DFT (PBEsol) run on Al5Ga2N7 (R3m) finished: electron effective mass m* = 0.40 m_e
DFT (r2SCAN) run on TaTi2ReS8 (tantalum titanium rhenium sulfide) (P2/m, #10) (remark: doubtful: it includes the strain energy of another functional's geometry) finished: formation energy = -1.1 eV atom⁻¹
PET-OMat-S (machine-learned potential) run on WS2 (tungsten sulfide), atomically thin sheet, strained -0.8% along both in-plane axes finished: minimum optical phonon frequency ω_min at the Γ point (imaginary modes negative) = 287.7 cm-1
DFT (PBE) run on FeSb (iron antimonide) (Cmcm, #63) finished: mean density of states in a window of roughly ±0.4 eV centred on EF = 0.825 states/eV per atom, largest local spin magnetic moment μ_spin = 1.546 μ_B
RPBE run on ordered GaAs0.5Sb0.5 (R3m, #160), under uniaxial strain of +4.5% in the [0001] direction finished: mean density of states in a window of roughly ±0.2 eV centred on EF = 0.043 states/eV per atom
DFT (r2SCAN) run on ordered InAs0.5Sb0.5 (P4/mmm, #123) finished: computed Eg = 0.0 eV [observed: InAs0.5Sb0.5 (alloy, zinc blende, F-43m): band gap = 0.11 eV (film, 5 K, magneto-infrared transmission)]
PET-OMAD-S (machine-learned potential) run on ordered Ga1.5Al0.5O3 (Cm, #8), (010) plane strained biaxially by -2.25%, remaining dimensions unchanged finished: total energy per atom referenced to zero strain = 14.28 meV/atom, mean biaxial stress (tension positive) = -10.19 GPa
HSE06@PBE run on Al2 Ga1 N2 P1 (P21, #4) finished: computed Eg = 3.6 eV
HSEsol run on Ba4ZrO6 (R-3c) finished: computed lowest direct bandgap = 4.541 eV
DFT (LDA) run on Ba2TiSnO6 (barium titanium tin oxide) (Fm-3m, #225) finished: Voigt–Reuss–Hill shear modulus = 114.2 GPa, Young's modulus (Voigt–Reuss–Hill average) = 282.3 GPa, C11 = 325.8 GPa, C12 = 104.2 GPa, C44 = 116.5 GPa
DFT (r2SCAN) run on Ni-Cu-Sn compound Ni2CuSn (F-43m, #216), at 6 GPa finished: mean density of states in a window of roughly ±0.2 eV centred on EF = 0.508 states/eV per atom, mean carrier speed at the Fermi energy = 6.681 10⁵ m/s
LAK run on SrHfSb6 (strontium hafnium antimonide) (Cm, #8), at 6 GPa finished: mean density of states in a window of roughly ±0.2 eV centred on EF = 0.411 states/eV per atom
DFT (PBEsol) run on Sb2V2P3Cl3 (Pmm2) finished: longest Sb bond length in the first coordination shell = 2.694 angstrom
DFT (PBEsol) run on Sr2TiSnO6 (strontium titanium tin oxide) (Pmm2, #25) finished: D_calc = 5.737 g cm⁻³, mean nearest-neighbour distance = 2.088 angstrom, unit-cell parameter a = 3.985 angstrom, unit cell dimension b = 7.920 angstrom, c-axis lattice parameter = 4.016 angstrom, mean Sr-site bond distance (CN = 12) = 2.821 angstrom
DFT (PBE) run on Mo6PbS8 (molybdenum lead sulfide) (R-3, #148) finished: formation energy = -0.7 eV atom⁻¹
DFT (PBEsol) run on HfZrCrN3 (P3m1), +1.5% uniaxial strain along [1-100] finished: net magnetization = 0.0 Bohr magnetons per atom